Simulation summary

A (001) slab of MoGe<sub>2</sub> (molybdenum digermanide) (approximately 8 Å thick) was studied in r²SCAN, where its computed band gap equals 0.0 eV.
BaPbTiSnO<sub>6</sub> (space group #6) was studied in LAK, where its computed band gap equals 3.0 eV.
YScIn<sub>2</sub>N<sub>4</sub> (space group #25) was studied in GW (G0W0@PBE), where its computed band gap equals 2.2 eV.
As measured, bulk MgTe (phase not stated) has a band gap of 3.49 eV. The (10-10) surface plane of MgTe (magnesium telluride) (space group #186) (slab thickness = 11.8 Å) was studied in GGA-PBEsol, where its computed band gap equals 1.9 eV.
In<sub>2</sub>Ga<sub>2</sub>P<sub>3</sub>As (space group #8) was studied in HSEsol, where its computed band gap equals 1.4 eV.
Within BLYP, a sheet of InBr is found to have a computed band gap of 2.6 eV.
TaW (space group #10) was studied in GGA-PBEsol, where its computed band gap equals 0.0 eV.
Fe<sub>2</sub>CoPt<sub>3</sub>Ni<sub>2</sub> (space group #42) was studied in GGA-PBE, where its computed band gap equals 0.0 eV.
Within HSE, ScInN2 (space group R-3m) is found to have a computed band gap of 3.1 eV.
In experiments on ZrO2 (phase not stated), the band gap is 5.8 eV (gate oxide). a rutile-type zirconium oxide(100) slab (slab thickness = 9.7 Å) was studied in HSE, where its computed band gap equals 5.6 eV.
Within HSE, a Cs<sub>3</sub>CoF<sub>6</sub>(110) slab (space group #225) (slab thickness = 10.2 Å) (remark: not the ground state; doubtful: the run may have ended in a false, metastable or unconverged electronic or spin state) is found to have a computed band gap of 3.1 eV.
Measurements on bulk InGaZnO4 (R-3m) find a band gap of 3.5 eV (single crystal). Within GGA-PBE, the (11-20) surface plane of InGaZnO<sub>4</sub> (indium gallium zinc oxide) (space group #160) (slab thickness = 6.7 Å) is found to have a computed band gap of 1.6 eV.
In the lab, BN (P-6m2) shows an optical gap of 5.83 eV (film, 1 layer, UV-vis absorption). A two-dimensional crystal of BN (boron nitride) (space group #187) (layer count 1) was studied in HSE, where its computed band gap equals 5.7 eV.
A two-dimensional crystal of Hf<sub>2</sub>PS<sub>2</sub>Cl was studied in HSE, where its computed band gap equals 0.8 eV.
In the lab, bulk Bi2S1.5Te1.5 (alloy, R-3m) shows a band gap of 0.2 eV (ARPES at 10-80 K). A two-dimensional crystal of ordered Bi<sub>2</sub>S<sub>1.5</sub>Te<sub>1.5</sub> (space group #12) (layer count 1) was studied in HSE, where its computed band gap equals 1.0 eV.
Within r²SCAN, a Fe<sub>2</sub>CoPt(001) slab (space group #63) (slab thickness = 6.1 Å) is found to have a computed band gap of 0.0 eV.